{"compound": "CsScF4", "space_group": "I-4m2", "method": "GLLB-SC", "calculated minimum direct band gap [eV]": 11.22}
{"compound": "w-BN", "space_group": "P63mc, #186", "system": "(11-20) face, 7.7 Å thick film", "method": "DFT-LDA", "ionisation energy [eV]": 6.85}
{"compound": "S1 Se1 W1", "space_group": "P3m1, #156", "system": "2D form, 4 layers thick", "method": "PBE+D3(BJ)", "mean nearest-neighbour distance [Å]": 2.453, "z_max − z_min of the atomic positions [Å]": 21.93, "mean interlayer d-spacing [Å]": 6.203}
{"compound": "Li4RhH4", "space_group": "I4/m", "system": "neutral Rh vacancy, 36-atom cell, from the pure elements", "method": "AM05", "remark": "doubtful: it includes the strain energy of another functional's geometry", "ΔEf [eV]": 1.77}
{"compound": "Be3 Cd2 Mg3 S8", "space_group": "Cmm2, #35", "method": "GGA-PBE", "remark": "doubtful: it includes the strain energy of another functional's geometry", "ΔEf [eV per atom]": -1.03}
{"compound": "Mo1 N1", "space_group": "P63/mmc, #194", "system": "C_{N}, substitution level 1/16", "method": "GGA-PBEsol", "unit cell dimension a [Å]": 2.835, "unit-cell parameter c [Å]": 11.29, "average distance from the dopant site to its 6 nearest neighbors [Å]": 2.149, "per-atom volume change ΔV/V0 [%]": 0.192}
{"compound": "hcp Co", "space_group": "P63/mmc, #194", "system": "(0001) face, 5.9 Å thick film", "method": "GGA-PBEsol", "mean nearest-neighbour distance [Å]": 2.407, "slab thickness d between the centres of the outermost atoms [Å]": 3.894, "closest atom–atom distance [Å]": 2.407}
{"compound": "Cu2 O1", "space_group": "Pn-3m, #224", "system": "(111) face, 7.3 Å thick film", "method": "GGA-PBE", "ionisation energy [eV]": 4.93, "experimental value": "ionisation energy = 5.54 eV (cuprite, simple cubic, (111) face, 300 K, photoemission with 6 eV laser light)"}
{"compound": "Ag1 Al1 Te2", "space_group": "P3m1, #156", "system": "(11-20) face, 8.8 Å thick film", "method": "PET-MAD-S 1.6 (machine-learned potential)", "γ_surf [J/m2]": 0.10}
{"compound": "V2MoO8", "system": "sheet", "method": "r2SCAN+D3(BJ)", "remark": "doubtful", "CBM depth below vacuum [eV]": 7.15}
{"compound": "Mo1 Re1 Se4", "space_group": "Cm, #8", "system": "2D form, 1 ML", "method": "rev-vdW-DF2", "electron work function [eV]": 4.56}
{"compound": "Bi1 Sb1 Se3", "system": "2D form", "method": "HSE", "ionisation energy [eV]": 6.01}
{"compound": "Hf2 O8 Ti1 Zr1", "space_group": "Amm2, #38", "method": "mBJ", "calculated energy band gap [eV]": 3.73}
{"compound": "Au1 La1", "space_group": "Cmcm, #63", "system": "(010) face, 17.0 Å thick film", "method": "PET-OMat-S (machine-learned potential)", "γ_surf [J/m2]": 0.55}
{"compound": "Ni3 Sn4", "space_group": "C2/m, #12", "system": "(110) face, 7.7 Å thick film", "method": "GGA-PBE", "γ_surf [J/m2]": 1.01}
{"compound": "TaN", "space_group": "P-3m1", "system": "neutral N vacancy, 36-atom cell", "method": "r²SCAN", "D(E) averaged from about 0.4 eV below to about 0.4 eV above EF [states/eV per atom]": 0.331}
{"compound": "spinel CuTiCrS4", "space_group": "Imma, #74", "method": "DFT-LDA", "remark": "doubtful: it includes the strain energy of another functional's geometry", "ΔEf [eV per atom]": -1.02}
{"compound": "Ge1 Ni2 Si1", "space_group": "P21, #4", "system": "(100) face, 13.6 Å thick film", "method": "MACE-MPA-0 (machine-learned potential)", "γ_surf [J/m2]": 0.72}
{"compound": "Se3 Te1 W2", "space_group": "P3m1, #156", "system": "P_{Te}, substitution level 1/4", "method": "HSE03", "remark": "doubtful", "calculated width of the largest electronic gap close to EF [eV]": 0.807, "total magnetization of the cell [Bohr magnetons]": 0.500, "maximum spin magnetic moment on a single atom [Bohr magnetons]": 0.067}
{"compound": "S4 V1 W1", "space_group": "P-6m2, #187", "method": "GGA-PBEsol", "D(E) averaged from about 0.4 eV below to about 0.4 eV above EF [states/eV per atom]": 0.306, "spin polarization ratio near the Fermi energy [%]": -18.01, "maximum spin magnetic moment on a single atom [Bohr magnetons]": 0.589}
{"compound": "cristobalite SiO2", "space_group": "P41212, #92", "method": "r²SCAN", "volume per atom [Å3/atom]": 14.4, "experimental value": "volume = 14.11 Å³/atom (10 K, diffraction)"}
{"compound": "Ga4 Sr1", "space_group": "I4/mmm, #139", "method": "GGA-PBEsol", "D(E) averaged from about 0.4 eV below to about 0.4 eV above EF [states/eV per atom]": 0.243}
{"compound": "TaWMoN3", "space_group": "R3", "method": "r²SCAN", "unit cell dimension a [Å]": 5.008, "unit-cell parameter c [Å]": 8.573}
{"compound": "Hf5 N6 Zr1", "space_group": "P2/m, #10", "method": "r²SCAN", "D(E) averaged from about 0.4 eV below to about 0.4 eV above EF [states/eV per atom]": 0.290}